compound, symmetry, case, method, remark, result, measured
titanium niobium aluminum carbide (TiNbAlC), P6_3mc, -, DFT (PBEsol), -, density 5.365 g/cm³; mean distance to the nearest neighbour 2.303 Å, -
Sc3Ga2Al3N8, Pm, -, r2SCAN meta-GGA, -, density 4.027 g/cm³; mean distance to the nearest neighbour 1.934 Å; lattice constant a 5.790 Å; lattice constant b 3.277 Å; lattice constant c 10.16 Å; β of the conventional cell 90.12 °, -
MgV2O6 (magnesium metavanadate), Fm-3m, -, r2SCAN meta-GGA, -, density 3.720 g/cm³; mean distance to the nearest neighbour 1.922 Å; lattice constant a 7.348 Å; mean distance from the Mg site to its 12 nearest neighbours 2.598 Å, -
BeCu2SiC2, P-6m2, -, rev-vdW-DF2, -, density 4.915 g/cm³; mean distance to the nearest neighbour 1.965 Å; lattice constant a 3.112 Å; lattice constant c 7.583 Å; mean distance from the Cu site to its 6 nearest neighbours 2.303 Å, -
Be3InPAs2, P-6m2, -, DFT (PBE), -, density 4.412 g/cm³; mean distance to the nearest neighbour 2.310 Å; lattice constant a 3.663 Å; lattice constant c 10.45 Å; mean distance from the Be site to its first shell of neighbours 2.223 Å, -
SiC (silicon carbide), P3m1, -, DFT (PBEsol), -, density 3.192 g/cm³; mean distance to the nearest neighbour 1.804 Å; lattice constant a 2.718 Å; lattice constant c 9.785 Å; mean distance from the C site to its 4 nearest neighbours 1.692 Å, "SiC (4-layer polytype, P63mc): density 3.2 g/cm³ (ceramic, sintered, mixed 4H/6H, powder with 1.69 wt% O)"
ordered SrTi0.5Hf0.5O3, I4/m, -, DFT (PBE), -, density 6.331 g/cm³; mean distance to the nearest neighbour 2.121 Å; lattice constant a 5.668 Å; lattice constant c 8.125 Å; mean distance from the Hf site to its 6 nearest neighbours 2.082 Å, -
B2 PtMn, Pm-3m, -, DFT (PBEsol), not the ground state, density 14.27 g/cm³; mean distance to the nearest neighbour 2.663 Å; lattice constant a 3.075 Å; mean distance from the Pt site to its 8 nearest neighbours 2.663 Å, -
PtNi3In4, R3, -, DFT (PBE), -, density 10.23 g/cm³; mean distance to the nearest neighbour 2.666 Å; lattice constant a 7.376 Å; lattice constant c 8.579 Å; mean distance from the In site to its 13 nearest neighbours 2.956 Å, -
rock-salt SnS, Fm-3m, -, DFT (PBEsol), -, density 5.320 g/cm³; mean distance to the nearest neighbour 2.866 Å; lattice constant a 5.731 Å; mean distance from the S site to its 6 nearest neighbours 2.866 Å, "a = 5.8 Å (diffraction); SnS (orthorhombic, Pnma): density 5.22 g/cm³ (298 K)"
L21 Ni2MnIn, -, (001) in-plane biaxial strain of -0.8%, DFT (PBE), -, density 8.625 g/cm³; mean distance to the nearest neighbour 2.619 Å; shortest distance from In to its first shell of neighbours 2.619 Å; longest distance from In to its first shell of neighbours 2.619 Å; strain normal to the (001) plane 1.448 %, -
VSeClBr, Imm2, -, PBE+D3(BJ), -, density 4.362 g/cm³; mean distance to the nearest neighbour 2.426 Å; lattice constant a 3.519 Å; lattice constant b 4.778 Å; lattice constant c 11.11 Å; mean distance from the Se site to its 2 nearest neighbours 2.389 Å, -
hafnium tungsten nitride (HfWN2), P3m1, -, DFT (PBE), -, density 12.18 g/cm³; mean distance to the nearest neighbour 2.013 Å; lattice constant a 3.173 Å; lattice constant c 6.106 Å, -
CuGe2Zn3O6, P4mm, -, rev-vdW-DF2, -, density 5.008 g/cm³; mean distance to the nearest neighbour 2.033 Å; lattice constant a 3.866 Å; lattice constant c 11.11 Å; mean distance from the Zn site to its 4 nearest neighbours 2.001 Å, -
intermetallic NbFeCo3Cu3, P-4m2, -, DFT (PBEsol), -, density 9.296 g/cm³; mean distance to the nearest neighbour 2.496 Å; lattice constant a 3.578 Å; lattice constant c 7.201 Å; mean distance from the Nb site to its 12 nearest neighbours 2.570 Å, -
TaRu2, Fd-3m, -, DFT (PBE), -, density 13.65 g/cm³; mean distance to the nearest neighbour 2.691 Å; lattice constant a 7.198 Å; mean distance from the Ta site to its 16 nearest neighbours 3.017 Å, -
WZ gallium arsenide, -, -, DFT (PBEsol), -, density 5.300 g/cm³; mean distance to the nearest neighbour 2.448 Å; lattice constant a 3.990 Å; lattice constant c 6.573 Å; mean distance from the As site to its 4 nearest neighbours 2.451 Å, "a = 3.989, c = 6.564 Å (powder); GaAs (zincblende, F-43m): density 5.31 g/cm³ (300 K)"
magnesium silver phosphide (MgAg6P4), P-6m2, -, DFT (PBEsol), -, density 7.144 g/cm³; mean distance to the nearest neighbour 2.625 Å; lattice constant a 8.359 Å; lattice constant c 3.056 Å; mean distance from the Ag site to its first shell of neighbours 2.675 Å, -
wurtzite gallium phosphide, P6_3mc, external pressure of 1.5 GPa, r2SCAN+rVV10, -, density 4.234 g/cm³; mean distance to the nearest neighbour 2.338 Å; shortest distance from Ga to another atom 2.338 Å, "GaP (cubic -43m, F-43m) at ambient pressure: density 4130 kg/m³"
cubic indium arsenide, F-43m, (001) in-plane biaxial strain of +2%, DFT (PBE), -, density 5.263 g/cm³; mean distance to the nearest neighbour 2.690 Å; shortest distance from In to its first shell of neighbours 2.690 Å; longest distance from In to its first shell of neighbours 2.690 Å; strain normal to the (001) plane -2.179 %, "unstrained InAs (zincblende, F-43m): density 5.7 g/cm³ (298 K)"
W (tungsten), Im-3m, -, DFT (PBE), -, density 18.90 g/cm³; mean distance to the nearest neighbour 2.758 Å; lattice constant a 3.185 Å; mean distance from the W site to its 8 nearest neighbours 2.758 Å, "density 19.3 g/cm³ (cubic), a = 3.165 Å (bcc, 298 K)"
hafnium zirconium vanadium nitride (HfZrVN3), I4mm, -, DFT (PBEsol), -, density 9.315 g/cm³; mean distance to the nearest neighbour 2.146 Å; lattice constant a 3.121 Å; lattice constant c 13.28 Å; mean distance from the V site to its 6 nearest neighbours 2.205 Å, -
ordered Sc0.5Ga0.5N, Pna2_1, -, DFT (PBE), -, density 4.535 g/cm³; mean distance to the nearest neighbour 2.002 Å; lattice constant a 5.855 Å; lattice constant b 6.831 Å; lattice constant c 5.226 Å; mean distance from the Ga site to its 4 nearest neighbours 1.983 Å, -
AuCuI2, P3m1, -, DFT (PBE), -, density 6.715 g/cm³; mean distance to the nearest neighbour 2.682 Å; lattice constant a 4.447 Å; lattice constant c 7.428 Å; mean distance from the I site to its first shell of neighbours 2.696 Å, -
La4N2Te3, Pnnm, -, DFT (PBE), -, density 5.892 g/cm³; mean distance to the nearest neighbour 2.703 Å; lattice constant a 7.785 Å; lattice constant b 16.61 Å; lattice constant c 4.213 Å; mean distance from the Te site to its first shell of neighbours 3.300 Å, -
lead scandium titanium oxide (PbSc2TiO6), R32, -, r2SCAN meta-GGA, -, density 5.713 g/cm³; mean distance to the nearest neighbour 1.975 Å; lattice constant a 5.584 Å; lattice constant c 14.24 Å; mean distance from the Pb site to its 3 nearest neighbours 2.377 Å, -
ZnSnPBi, Pmm2, -, r2SCAN meta-GGA, -, density 6.252 g/cm³; mean distance to the nearest neighbour 2.535 Å; lattice constant a 4.267 Å; lattice constant b 4.288 Å; lattice constant c 6.156 Å; mean distance from the Bi site to its 4 nearest neighbours 2.777 Å, -
GeF4, I4/mmm, -, PBE+D3(BJ), -, density 3.721 g/cm³; mean distance to the nearest neighbour 1.795 Å; lattice constant a 3.834 Å; mean distance from the Ge site to its 6 nearest neighbours 1.849 Å, GeF4 (phase not stated): density 3.148 g/cm³ (78 K)
barium zirconium tin oxide (Ba2ZrSnO6), Fm-3m, -, DFT (PBE), -, density 6.506 g/cm³; mean distance to the nearest neighbour 2.272 Å; lattice constant a 8.400 Å; mean distance from the Sn site to its 6 nearest neighbours 2.096 Å, -
intermetallic Fe3Co2Mn, P4/mmm, -, DFT (PBE), -, density 8.188 g/cm³; mean distance to the nearest neighbour 2.459 Å; lattice constant a 2.838 Å; lattice constant c 8.567 Å; mean distance from the Mn site to its 14 nearest neighbours 2.622 Å, -
SiTi, I-4m2, -, DFT (PBE), -, density 3.942 g/cm³; mean distance to the nearest neighbour 2.517 Å; lattice constant a 4.846 Å; lattice constant c 2.725 Å; mean distance from the Ti site to its 6 nearest neighbours 2.586 Å, "SiTi (FeB type, Pnma): density 4.34 g/cm³"
CrNbSe4, P-6m2, -, rev-vdW-DF2, doubtful, density 6.277 g/cm³; mean distance to the nearest neighbour 2.523 Å; lattice constant a 3.333 Å; lattice constant c 12.67 Å; mean distance from the Cr site to its 6 nearest neighbours 2.460 Å, -